First-principles data

Calculations on AlGaCu2Se4 (I-4, #82) with r2SCAN+rVV10 yield a heat of formation of -0.65 eV per atom.
In the lab, Pd5Si (monoclinic, P21) shows a density of 10.76 g/cm³ (calculated from X-ray cell). Calculations on Pd5Si (C2/m) with DFT-r2SCAN yield a calculated density of 10.65 g/cm³, an energy relative to competing phases of 9 meV per atom, an atomisation energy per atom of 4.60 eV per atom and a density of states at the Fermi level of 0.47 per eV per atom.
With DFT-r2SCAN, we obtain for FeY3Ge3(20-1) (C2/m, #12) a work function of 2.62 eV.
In the lab, CoV2O6 (C2/m) shows an ordered moment of 4.77 μB (for Co, including a large orbital part, at 4 K, by neutron diffraction, on a powder) and a saturation moment per atom of 0.5 μB (powder, in a saturating field, 2 K, SQUID-VSM). With r2SCAN+U, we obtain for α-CoV2O6 (C2/m) a largest atomic magnetic moment of 2.57 μ_B, a μ_0M_s of 0.00 T and an energy change from FM to the most stable non-FM ordering of -1 meV per magnetic atom.
In experiments on NiMnSb (F-43m), the saturation moment per atom is 1.3 μB (C1b). With DFT-r2SCAN, we obtain for half-Heusler NiMnSb (F-43m, #216) a magnetization M of 1.35 μ_B/atom.
With HSE06+D3, we obtain for AlCuSeS (I2_12_12_1, #24) a calculated VBM–CBM gap of 2.76 eV.
With PBEsol, harmonic, we obtain for Al3Hf5N (P6_3/mcm, #193) a lowest zone-centre optic phonon wavenumber calculated with PBEsol (negative when imaginary) of -15 cm^-1, a PBEsol wavenumber of the highest mode at q = 0 with no LO-TO correction of 588 cm^-1, a PBEsol-calculated frequency of the lowest-lying cell-doubling phonon (negative for an unstable mode) of 18 cm^-1, a largest imaginary phonon frequency from PBEsol (shown as negative, 0 if none) of -15 cm^-1 and a PBEsol highest phonon frequency ω_max of 588 cm^-1.
With DFT-HSE06, we obtain for Cr7AuMn16O32 (P-1, #2) (remark: the magnetic order is undecided) a largest atomic magnetic moment of 4.06 μ_B, a μ_0M_s of 0.06 T and an energy change from FM to the most stable non-FM ordering of -43.3 meV per magnetic atom.
As measured, HfF4 (monoclinic, C2/c) has a formation enthalpy of -1931 kJ/mol. With DFT-r2SCAN, we obtain for hafnium(IV) fluoride (HfF4) (I4/mmm, #139) (nonmagnetic calculation) a heat of formation of -3.98 eV per atom.
With r2SCAN+rVV10, we obtain for Zn2SiSe4 (I-4, #82) a shear modulus of elasticity of 29 GPa and an E-modulus of 74 GPa.
With r2SCAN+U, we obtain for SrZnNiP2O8 (P-1, #2) a shear modulus of elasticity of 47 GPa and an E-modulus of 120 GPa.
With r2SCAN+U, we obtain for calcite-type scandium orthoborate an O vacancy formation energy E_vac at the surface of 6.68 eV.
Calculations on Ni6O7(104) (P-1, #2) with DFT-r2SCAN yield a valence band maximum below the vacuum level of 5.08 eV.
Calculations on SnK2Se3 (P-1, #2) with r2SCAN+rVV10 yield a magnetization M of 0.00 μ_B/atom.
Calculations on AcCu3 (P63/mmc) with DFT-r2SCAN yield a bulk modulus of 67 GPa.
Calculations on Pd6MnMg2(110) (P4_2/mnm, #136) with DFT-r2SCAN yield a work function of 4.44 eV.
Calculations on In31CuP32 (P-43m, #215) with r2SCAN+rVV10 yield a calculated density of 4.75 g/cm³, an energy relative to competing phases of 28 meV per atom, an atomisation energy per atom of 3.44 eV per atom and a density of states at the Fermi level of 0.24 per eV per atom.
Calculations on Ni5GeO10B2 (Pmc2_1, #26) with r2SCAN+U yield a calculated VBM–CBM gap of 0.84 eV.
Calculations on InSc3S (Pnma, #62) with r2SCAN+rVV10 yield a magnetization M of 0.00 μ_B/atom.
With r2SCAN+rVV10, we obtain for Pd2Se3 (Cmcm) a magnetization M of 0.00 μ_B/atom.
Calculations on BiAuK2(100) (Cmcm, #63) with HSE06, as a correction to r2SCAN+rVV10 yield an E_vac − E_VBM (HSE06) of 2.14 eV and an electron affinity (EA) from the HSE06 hybrid functional of 0.69 eV.
With DFT-r2SCAN, we obtain for Co3MnSi4 (R3, #146) (remark: 40% if the elements aren't told apart) an area fraction of the dominant facet family in the Wulff shape of 26 %.
Calculations on beta-dirubidium oxalate with DFT-r2SCAN yield a magnetization M of 0.00 μ_B/atom.
With DFT-HSE06, we obtain for Ga8In7TiSb16 (I-42m, #121) a calculated VBM–CBM gap of 0.77 eV.
With DFT-HSE06, we obtain for Ti5Mg4AgO16 (P1, #1) a calculated smallest direct band-gap energy E_g,dir of 1.71 eV.
With DFT-r2SCAN, we obtain for NbSiO4 (I41/amd) a volume of 10.7 Å³ per atom.
Calculations on HgCa2N2 (I4/mmm, #139) with DFT-HSE06 yield a calculated smallest direct band-gap energy E_g,dir of 1.71 eV.
Calculations on Mg4Nb6O19 (I23) with DFT-HSE06 yield a calculated smallest direct band-gap energy E_g,dir of 3.84 eV and a calculated band-gap energy (incl. SOC) of 3.84 eV.
With HSEsol, we obtain for HgBaGeTe4 (Ama2, #40) a calculated smallest direct band-gap energy E_g,dir of 1.15 eV, a calculated band-gap energy (incl. SOC) of 0.78 eV and a calculated density of 6.10 g/cm³.
With DFT-HSE06, we obtain for ZnAg2SiSe4 (Pmn2_1, #31) a lowest formation energy of an A_B + B_A antisite defect pair of 0.35 eV.
With DFT-r2SCAN, we obtain for GaPtSc(210) (Pnma, #62) a H adsorption energy (r2SCAN) of -0.62 eV, a S adsorption energy (r2SCAN) of -2.29 eV and a hydrogen adsorption energy minus sulfur adsorption energy with the r2SCAN meta-GGA functional of 1.67 eV.
With r2SCAN+rVV10, we obtain for Hf2HoNaO6 (Imm2, #44) a heat of formation of -3.59 eV per atom.